Sr₂CoPdO₆ (space group P1̄, triclinic) by r2SCAN+U => mean atomic volume 12 Å3/atom
Sr₂Bi₄Sb (space group Fmmm, orthorhombic) by r2SCAN+rVV10 => mean atomic volume 34 Å3/atom
C₁₀H₉Cl₂NO₃ (space group P1̄, triclinic) by r2SCAN+rVV10 => mean atomic volume 11 Å3/atom
CuGaI3Br (space group P1) by r2SCAN+rVV10 => mean atomic volume 34 Å3/atom
BaBiAlSe₄ (space group P2₁/m, monoclinic) by r2SCAN+rVV10 => mean atomic volume 29 Å3/atom
HfZr2Bi (space group I-4) by r2SCAN => mean atomic volume 24 Å3/atom
Hf₃FePt₁₂ (space group P4/mmm, tetragonal) by r2SCAN => mean atomic volume 16 Å3/atom
In₂Te₃ (space group P2₁/c, monoclinic) by r2SCAN+rVV10 => mean atomic volume 37 Å3/atom; vs lab value: In2Te3 (F-43m): volume = 35.18 Å³/atom (diffraction)
NaMnCl₄ (space group C2/c, monoclinic) by r2SCAN+U+rVV10 => mean atomic volume 24 Å3/atom
PtCuZn4 (space group C2/m) by r2SCAN => mean atomic volume 14 Å3/atom
TiPd₉Te₂ (space group P4/mmm, tetragonal) by r2SCAN => mean atomic volume 16 Å3/atom
C₆H₁₆Cl₂GeP₂ (space group C2/c, monoclinic) by r2SCAN+rVV10 => mean atomic volume 10 Å3/atom; vs lab value: volume = 10.77 Å³/atom (120 K, diffraction)
CaAl₄Se₇ (space group Pmn2₁, orthorhombic) by r2SCAN+rVV10 => mean atomic volume 27 Å3/atom
Ba₃Pa₂PuN₆ (space group C2/m, monoclinic) by r2SCAN => mean atomic volume 18 Å3/atom
Ba2Sr3Ge3Si4 (space group P-62m) by r2SCAN => mean atomic volume 27 Å3/atom
Ti₂VC₂ (space group Cmcm, orthorhombic) by r2SCAN => mean atomic volume 11 Å3/atom